Calculations on CuAlO2 (space group #160) with MACE-MPA-0 (machine-learned potential) yield an incompressibility of 111 GPa. Experiment gives CuAlO2 (R-3m) a bulk modulus of 200 GPa (high-pressure X-ray diffraction).